First-principles data

MnNi5Ga4 in P4/mmm by MACE-MPA-0 (machine-learned potential) → shear modulus (Hill average) 30.26 GPa, Young's modulus (Hill average) 85.08 GPa, elastic constant C11 158.8 GPa, elastic constant C12 156.7 GPa, elastic constant C13 135.9 GPa, elastic constant C33 181.5 GPa
BaPbTiSe4 in P21/m, No. 11 by PBEsol → volume 28.9 Å³/atom
Cd7Se6Te in R3m by PBEsol → volume 29.0 Å³/atom
KHgBr3 in Pm-3m, No. 221, on the lattice of TlHgBr3 by PBEsol → density of states within about 0.2 eV of the Fermi level 0.168 states/eV per atom
C12H12N2Te2 in P-1, No. 2, +1.5% uniaxial strain along [001] by r2SCAN+D3(BJ) → volume 11.3 Å³/atom; vs measured: unstrained C12H12N2Te2 (P-1): volume = 11.63 Å³/atom (93 K, diffraction)
L12 titanium trialuminide in Pm-3m, No. 221, -1% uniaxial strain along [110] by revTPSS → density of states within about 0.2 eV of the Fermi level 0.578 states/eV per atom, mean Fermi velocity 5.207 10⁵ m/s, energy relative to the unstrained cell 1.194 meV/atom, uniaxial stress, positive in tension -2.162 GPa
PdCu in R-3m, at 9 GPa by rSCAN → calculated band gap 0.00 eV; vs measured: PdCu (Pm-3m) at ambient pressure: band gap = 0 eV (metallic, no gap)
BiSO in I4/mmm, No. 139 by r2SCAN → volume 18.9 Å³/atom
ZnSnAs2 in Pmm2 by PBEsol → energy relative to the I-42d order 2.025 meV/atom
Ti3AlN in Pm-3m, No. 221, +3% biaxial strain in the (111) plane by PBEsol (remark: doubtful) → energy relative to the unstrained cell 17.12 meV/atom
Fe7Co2Al3 in Cm, No. 8 by EAM (force field) → elastic Debye temperature 471.9 K
hexagonal rubidium hexafluoromanganate(IV), spins alternating (0001) planes by HSE06 → calculated band gap 5.67 eV
RbInS2 in R-3m, No. 166, on the lattice of RbRhS2 by PBEsol → elastic constant C33 161.3 GPa, elastic constant C44 59.34 GPa, Poisson's ratio (Hill average) 0.351, longitudinal speed of sound in a polycrystal 5.502 km/s, transverse speed of sound in a polycrystal 2.634 km/s, elastic Debye temperature 322.7 K
Ag2SiSe2S in Cmc21, No. 36 by r2SCAN+rVV10 → hole mass (harmonic mean over directions) 0.909 m_e
C22H10Cl4N2 in P-1, at 6 GPa by BEEF-vdW → mean electron mass 1.28 m_e
Cd3Zn3SSe5 in P3m1, No. 156 by M06-SX → calculated band gap 1.74 eV